Calculated properties

| formula | symmetry | case | functional | remark | result | lab value |
|---|---|---|---|---|---|---|
| ordered Ga0.75Al0.25As0.75Sb0.25 | R3m, No. 160 | -1.2% equibiaxial strain in (0001) | N12 | - | volume per atom 23.5 A^3/atom | - |
| Ti2BiSb3 | Fmm2 | +1% biaxial strain in the (001) plane, other dimensions held | r2SCAN | - | average nearest-neighbor distance ⟨dNN⟩ 2.948 Å; shortest Bi–X distance (X in the first shell) 2.946 Å; maximum distance from Bi to its first-shell neighbors 3.000 Å | - |
| CoN | P-6m2 | - | rSCAN | doubtful: it includes the strain energy of another functional's geometry | formation energy per atom 0.60 eV atom⁻¹ | - |
| hcp Al | P63/mmc | +0.8% uniaxial strain along [0001] | r2SCAN | doubtful: the k-mesh, or the interpolation on it, may be too coarse | total energy per atom referenced to zero strain 0.839 meV atom⁻¹; uniaxial stress (tension positive) 1.672 GPa | - |
| half-Heusler HfPtPb | - | - | PET-OMAD-S (machine-learned potential) | - | Voigt–Reuss–Hill shear modulus 52.25 GPa; Young's modulus (Voigt–Reuss–Hill average) 138.4 GPa; C11 189.7 GPa; C12 101.9 GPa; C44 58.70 GPa; Poisson's ratio (Hill) 0.324 | - |
| NaSnCl3 | Cm | - | PBEsol | - | calculated lowest direct bandgap 3.218 eV | - |
| Co4Au5 | I4/mmm, No. 139 | NM calculation | SCAN+rVV10 | - | DOS within ~0.4 eV of EF 1.826 states/eV per atom | - |
| SrPd4O8 | R-3m, No. 166 | +3% equibiaxial strain in (0001) | r2SCAN | - | out-of-plane strain ε⊥ for the (0001) orientation -3.569 % | - |
| Pd3Al7 | Im-3m, No. 229 | - | SevenNet-l3i5 (machine-learned potential) | - | formation energy per atom -0.59 eV atom⁻¹ | - |
| RhSeBr | P3m1, No. 156 | using the RhTeBr cell parameters | DD-RSH-CAM | - | calculated lowest direct bandgap 2.315 eV | - |
| Y4N2STeSe | P-1, No. 2 | P-1 atomic arrangement with 60% mixed pairs | r2SCAN | - | volume per atom 23.3 A^3/atom | - |
| HNiOF | R3m, No. 160 | moments aligned in the same direction | PBEsol | - | highest spin magnetic moment among all atomic sites 1.600 μB | - |
| C14H18Br2At2N2 | P-1, No. 2 | - | PET-MAD-S 1.6 (machine-learned potential) | - | incompressibility 4 GPa | - |
| CoPtGe8 | C222 | - | r2SCAN | - | volume per atom 16.8 A^3/atom | - |
| Si5S6 | C2/m | +1.6% uniaxial strain along [100], other dimensions held | r2SCAN | - | average nearest-neighbor distance ⟨dNN⟩ 2.339 Å; shortest Si–X distance (X in the first shell) 2.325 Å; maximum distance from Si to its first-shell neighbors 2.824 Å | - |
| Ti3Rh | Cmcm, No. 63 | - | PET-OMat-S (machine-learned potential) | - | lowest optical phonon frequency at Γ (imaginary shown as negative) 55.32 cm^-1 | - |
| ordered PbS0.4Se0.2Te0.4 | I4mm, No. 107 | under an applied pressure of 1.5 GPa | r2SCAN | - | volume per atom 30.1 A^3/atom | - |
| Mn6Co7 | R-3m, No. 166 | under an applied pressure of 4 GPa | r2SCAN | - | total magnetic moment per atom 2.30 μ_B/atom | - |
| Ti3Cu4 | I4/mmm | - | PBEsol | - | formation energy per atom -0.13 eV atom⁻¹ | formation enthalpy = -68 kJ/mol (calorimetry) |
| CoIn2 | Fddd | -1.5% uniaxial strain along [001] | MACE-MPA-0 (machine-learned potential) | - | total energy per atom referenced to zero strain 1.858 meV atom⁻¹; uniaxial stress (tension positive) -2.174 GPa | - |
| RhCoAl2 | P4/mmm | P4/mmm order with 67% unlike pairs | r2SCAN | doubtful | total magnetic moment per atom 0.06 μ_B/atom | - |
| MgMnTeO6 | P312 | - | r2SCAN | not the ground state | total magnetic moment per atom 0.33 μ_B/atom | - |
| Ta3RhFe2Al3 | P-62m, No. 189 | using the Hf3RhFe2Al3 cell parameters | HSE06 | - | total magnetic moment per atom 0.46 μ_B/atom | - |
| cubic perovskite BaNpO3 | - | - | PBEsol+U | - | highest spin magnetic moment among all atomic sites 2.622 μB | - |
| Mg2Ta2O7 | C2/m, No. 12 | - | PBEsol | - | theoretical density 5.823 g/cm³; average nearest-neighbor distance ⟨dNN⟩ 1.896 Å; unit-cell parameter a 6.534 Å; b-axis length 8.774 Å; unit-cell edge length c 5.297 Å; β (conventional cell) 101.0 deg | - |
| RuCu11 | C2/m, No. 12 | - | PET-OMat-S (machine-learned potential) | - | volume per atom 12.1 A^3/atom | - |
| TiTaCo2Al4 | Pmm2, No. 25 | -0.75% equibiaxial strain in (010) | PBEsol | - | DOS within ~0.2 eV of EF 0.399 states/eV per atom; total energy per atom referenced to zero strain 1.604 meV atom⁻¹; mean in-plane normal stress in the tension-positive convention -2.374 GPa | - |
| C12Cl8N4O2 | C2/m, No. 12 | - | HSE06+D3(BJ) | - | calculated bandgap energy 2.00 eV | - |
| Ta5Pd2 | I4/mmm, No. 139 | - | r2SCAN | - | formation energy per atom -0.23 eV atom⁻¹ | - |
| Nb2SiSTe | P3m1, No. 156 | - | TASK | - | DOS within ~0.2 eV of EF 0.307 states/eV per atom | - |
| IrAgCoCu | P3m1, No. 156 | - | PBEsol | - | formation energy per atom 0.18 eV atom⁻¹ | - |
| CoNi2Cu2 | Imm2 | on the lattice of RuNi2Cu2 | r2SCAN | - | total magnetic moment per atom 0.60 μ_B/atom | - |